Simulation summary

Compound	Space group	Case	experiment	Method	Remark	Result
NaCl-type lanthanum monotelluride	-	-	formation enthalpy = -279.2 kJ/mol (298 K, Knudsen effusion mass spectrometry)	vdW-DF2	-	heat of formation -1.6 eV atom⁻¹
tetragonal HoPO4 (holmium phosphate)	I4_1/amd, tetragonal	-	highest zone-centre phonon = 1055 cm⁻¹ (295 K, micro-Raman)	r2SCAN meta-GGA	without LO-TO splitting	highest-frequency Γ mode without LO–TO splitting 1062 cm-1
ZnSeO3	Pbca	-	-	BEEF-vdW	-	calculated E_g 4.0 eV
orthorhombic CsSmGeSe4	P2_12_12_1, orthorhombic	-	volume = 31.04 Å³/atom (298 K, diffraction)	revPBE+D3	-	cell volume per atom 31 Å^3/atom
β-magnesium silicide	-	-	highest zone-centre phonon = 267 cm⁻¹ (at 300 K)	DFT (PBEsol)	without LO-TO splitting	highest-frequency Γ mode without LO–TO splitting 280 cm-1
B2 ScIr	Pm-3m	-	a = 3.206 Å	BLYP	-	unit-cell parameter a 3.272 Å
rhombohedral TlBiS2 (thallium bismuth sulfide)	R-3m, rhombohedral	-	-	optB88-vdW	-	heat of formation -0.5 eV atom⁻¹
orthorhombic CrCl2 (chromium(II) chloride)	Pnnm, orthorhombic	-	a = 6.624, b = 5.974, c = 3.488 Å (X-ray powder diffraction, on the paper's own axes)	r²SCAN+U	-	unit-cell parameter a 6.046 Å; unit-cell parameter b 6.710 Å; unit cell dimension c 3.472 Å
triclinic Na2Be4(B2O5)(BO3)2	P1, triclinic	-	-	PBE+D3	-	cell volume per atom 10 Å^3/atom
orthorhombic CaTa2O6 (calcium metatantalate)	Pnma, orthorhombic	on the r2SCAN+D4 structure	-	r2SCAN meta-GGA	-	ion-clamped dielectric constant 4.56
cubic Li2Pt3B	P4_332, cubic	-	volume = 12.84 Å³/atom (diffraction)	r²SCAN0	-	cell volume per atom 13 Å^3/atom
orthorhombic InI (indium(I) iodide)	Cmcm, orthorhombic	-	volume = 37.35 Å³/atom (diffraction)	vdW-DF-cx	-	cell volume per atom 35 Å^3/atom